Computed values

Compound & Symmetry & System & Theory & Remark & Result & experiment \\
\hline
RuAgO3 & Fd-3m & - & MACE-MPA-0 (machine-learned potential) & - & volume per atom 13.3 Å³/atom & - \\
palladium diarsenide (PdAs$_2$) & No. 15 & - & PET-OMat-S (machine-learned potential) & without LO-TO splitting & top zone-centre optical mode 249 1/cm & - \\
LuLiCs$_2$Cl$_6$ & No. 166 & - & LDA & - & volume per atom 25.8 Å³/atom & - \\
SnZnPAs & No. 24 & ε_[001] = +0.75%, uniaxial & PBEsol & - & volume per atom 23.6 Å³/atom & - \\
SnHfSi$_2$O$_8$ & No. 119 & - & PBEsol & - & calculated direct band gap 2.871 eV & - \\
Ga3P2As & I-4m2 & - & GFN1-xTB (tight binding) & - & B$_0$ 65 GPa & - \\
anatase TiO2 & I41/amd & +2.4% biaxial strain in the (001) plane & PBE & - & calculated electronic band gap 1.91 eV & unstrained TiO2 (anatase, I41/amd): band gap 3.2 eV (bulk value) \\
ordered Zr$_{0.5}$Ti$_{0.5}$Nb$_2$N$_3$ & No. 5 & under 3 GPa & SCAN & - & average DOS within approximately ±0.4 eV of the Fermi level 0.351 states/eV per atom & - \\
zinc-blende aluminium arsenide & No. 216 & [110]–[001] shear strain: +2.25% & PBEsol & - & calculated electronic band gap 1.23 eV & unstrained AlAs (zincblende, F-43m): band gap 2.15 eV (300 K, indirect) \\
GeSi2N4 & Pm & -1.5% biaxial strain in the (001) plane & GFN1-xTB (tight binding) & - & orientationally averaged effective hole mass (harmonic average) 2.139 m₀; ΔE vs. the undeformed cell 4.595 meV per atom; avg. in-plane stress (+ = tension) -4.197 GPa & - \\
Al3P2Sb & P3m1 & - & PBEsol & - & elastic modulus C$_{44}$ 32.36 GPa; isotropic Poisson ratio (VRH) 0.278; Vickers hardness H$_V$ from an empirical formula 5.623 GPa; longitudinal wave velocity of the polycrystalline aggregate 6.183 km/s; transverse wave speed c$_T$ in a polycrystalline solid 3.431 km/s; θ$_D$^el 399.2 K & - \\
MoTiHf$_2$Si$_4$ & No. 47 & under 16 GPa & r2SCAN & - & a-axis length 3.598 angstrom; length of lattice vector b 4.320 angstrom; lattice parameter c 7.394 angstrom; D$_{calc}$ 8.858 g/cm3; ⟨d$_{NN}$⟩ 2.548 angstrom; minimum first-shell coordination distance d$_{min}$ of Mo 2.526 angstrom & - \\
Al$_2$B$_2$N$_3$Sb & No. 156 & under 15 GPa & r2SCAN & - & calculated electronic band gap 0.00 eV & - \\
ordered InSb$_{0.25}$As$_{0.5}$P$_{0.25}$ & No. 111 & - & PET-OMat-S (machine-learned potential) & - & B$_0$ 46 GPa & - \\
ordered SnZr$_{0.5}$Ti$_{0.5}$O$_3$ & No. 99 & under 4 GPa & MS2 & - & calculated electronic band gap 1.54 eV & - \\
rock-salt lanthanum monoarsenide & No. 225 & - & PET-OMAD-S (machine-learned potential) & - & volume per atom 28.9 Å³/atom & volume 28.72 Å³/atom (diffraction) \\